HSE06 predicts that Mg2ZnBeTe4 (space group I-4, No. 82) has a calculated energy gap of 3.1 eV.
r2SCAN+rVV10 gives Rb2Mg(CO3)2 (space group R-3m, No. 166) a bulk elastic modulus of 63 GPa.
LDA predicts that Rb2WO4 (space group C2/m) has a crystal density of 5.29 g/cm³.
r2SCAN+rVV10 predicts that NbOBr3 (niobium oxide tribromide) (space group P-421m, No. 113) has a V/N of 26 Å³/atom.
PBE gives ThGeSi (space group Cmcm, No. 63) a net magnetic moment μ of 0.0 μB per atom.
r2SCAN gives NiP (nickel monophosphide) (space group Pbca, No. 61) a V/N of 12 Å³/atom. In the lab, NiP (Pbca) shows a volume of 12.72 Å³/atom (diffraction).
r2SCAN+U+rVV10 predicts that WICl2 (space group C2, No. 5) has a maximum on-site magnetic moment of 1.90 Bohr magnetons, a volume magnetization μ0M of 0.00 T and a min(E_non-FM) − EFM of -34 meV per magnetic atom.
r2SCAN gives NaVO3 (sodium vanadium trioxide) (space group C2/m, No. 12) a V/N of 15 Å³/atom. Experiment gives NaVO3 (Cc) a volume of 13.74 Å³/atom (diffraction).
r2SCAN+U predicts that RbCr2SbO6 (space group Cmcm, No. 63) has an E_f of -2.1 eV atom⁻¹.
r2SCAN+rVV10 predicts that Fr2Rb2OBr2 (space group P-62m) has a crystal density of 4.92 g/cm³ and an energy above the convex hull of competing phases of 62 meV atom⁻¹.
HSE06 gives HfNF (space group R-3m, No. 166) a calculated energy gap of 3.6 eV.
PBE gives CaMnF4 (space group Cmc21, No. 36) a maximum on-site magnetic moment of 4.04 Bohr magnetons, a volume magnetization μ0M of 0.00 T and a min(E_non-FM) − EFM of -45 meV per magnetic atom.
PBEsol gives Na3Li(SO4)2 (space group C2, No. 5) a crystal density of 2.19 g/cm³.
r2SCAN predicts that KRuWO6 (space group P4/nmm, No. 129) has an E_f of -1.8 eV atom⁻¹.
r2SCAN+U gives BaFe2Si2O8 (space group P321, No. 150) a maximum on-site magnetic moment of 3.77 Bohr magnetons, a volume magnetization μ0M of 0.00 T and a min(E_non-FM) − EFM of -10 meV per magnetic atom.
PBE gives ZrAs2O7 (zirconium pyroarsenate) (space group R-3, No. 148) a net magnetic moment μ of 0.0 μB per atom.
r2SCAN predicts that FeAu(CN)3 (space group P-1, No. 2) has an E_f of 0.4 eV atom⁻¹.
r2SCAN+rVV10 gives HgVO3 (space group P-1, No. 2) a calculated energy gap of 2.3 eV.
r2SCAN+rVV10 predicts that K2TeO3 (potassium tellurate(IV)) (space group P-3, No. 147) has a net magnetic moment μ of 0.0 μB per atom.
r2SCAN predicts that Lu2YMg3 (space group P4/mmm, No. 123) has a bulk elastic modulus of 47 GPa.
r2SCAN+U gives NiSb2Si2O10 (space group P-1) (remark: the magnetic order is undecided) a net magnetic moment μ of 0.0 μB per atom.
r2SCAN gives B2 rubidium fluoride a mean energy of the filled rubidium p states of -7.81 eV and an offset of the lower fluorine p-band edge above the upper rubidium p-band edge of 6.40 eV.
r2SCAN predicts that Lu2IrO5 (space group C2/m, No. 12) has an E_f of -2.7 eV atom⁻¹.
r2SCAN+U predicts that Na2Mn2As2O7(AsO4) (space group P1, No. 1) has a V/N of 14 Å³/atom.